Calculated properties

crystal & symmetry & theory & remark & formation energy [eV/atom] & measured \\
\hline
La3ZnO & Pm-3m & PBEsol & - & -1.27 & - \\
Fe₄IrNiSi₂ & P-4m2 & PET-OMat-S (machine-learned potential) & - & -0.32 & - \\
CuNbSe3 & R-3 & MACE-MPA-0 (machine-learned potential) & - & -0.46 & - \\
Mo4Cr3WMn4Si4 & P-43m & SevenNet-l3i5 (machine-learned potential) & - & -0.22 & - \\
Cu₄Zn₃ & Immm & PBEsol & - & -0.09 & - \\
AlGa3N2As2 & R3m & r2SCAN+D3(BJ) & doubtful: it includes the strain energy of another functional's geometry & -0.28 & - \\
DyLi₂Pb & Fm-3m & r2SCAN & - & -0.45 & - \\
ScMo₂B₆ & P6/mmm & LDA & doubtful: it includes the strain energy of another functional's geometry & -0.62 & - \\
SiSSe & Ima2 & r2SCAN+D3(BJ) & - & -0.65 & - \\
K₅H₄Cl & R-3m & PBEsol & - & -0.56 & - \\
IrCu₇ & P4/mmm & PBEsol & - & 0.06 & - \\
Pd₄Ag₂AlZn & P4/mmm & r2SCAN & - & -0.51 & - \\
Ti8CuPdZn2 & I4/mmm & HSE06 & doubtful: it includes the strain energy of another functional's geometry & -0.25 & - \\
Mg3Zn3Se5Te & P3m1 & r2SCAN & - & -1.09 & - \\
Y3Cu4Ge4 & Immm & vdW-DF-cx & doubtful: it includes the strain energy of another functional's geometry & -0.70 & - \\
Ru₃Ni₃GeSi₅ & P4mm & r2SCAN & - & -0.39 & - \\
KZnBi & P4/nmm & PET-MAD-S 1.6 (machine-learned potential) & - & -0.38 & - \\
MnHfSb₂ & P-3m1 & SCAN & doubtful: it includes the strain energy of another functional's geometry & -0.38 & - \\
ZrMo₃S₂Te₆ & P3m1 & r2SCAN+rVV10 & - & -0.53 & - \\
IrRh₃ & Pm-3m & PBEsol & - & 0.00 & - \\
Ag₂ZnSiTe₄ & I-4 & HSE06 & - & -0.30 & - \\
Ni₆TeSe₇ & Cm & r2SCAN+rVV10 & - & -0.26 & - \\
MoCu₃Se₄ & P-43m & HSE06 & - & -0.34 & - \\
Ta₈Sn & I4/mmm & PBEsol & - & -0.01 & - \\
WNi₇ & P-6m2 & HSE06 & doubtful: it includes the strain energy of another functional's geometry & 0.18 & - \\
TaMo₂ & P6₃/mmc & AM05 & doubtful: it includes the strain energy of another functional's geometry & 0.09 & - \\
Ti₄RuRh & P4/mmm & SevenNet-0 (machine-learned potential) & - & -0.60 & - \\
D024 TiNi₃ & - & HSE06 & doubtful: it includes the strain energy of another functional's geometry & -0.43 & formation enthalpy -169 kJ/mol (by direct synthesis calorimetry) \\
orthorhombic perovskite YGaO₃ & - & MACE-MPA-0+D3(BJ) (machine-learned potential) & - & -2.96 & - \\
MgSbSe3 & R-3 & LDA & - & -0.48 & - \\
BiInTe₃ & R3m & WC & doubtful: it includes the strain energy of another functional's geometry & -0.22 & - \\
C40 TaSi2 & P6422 & PET-OMat-S (machine-learned potential) & - & -0.47 & formation enthalpy -27.9 kcal/mol (298 K) \\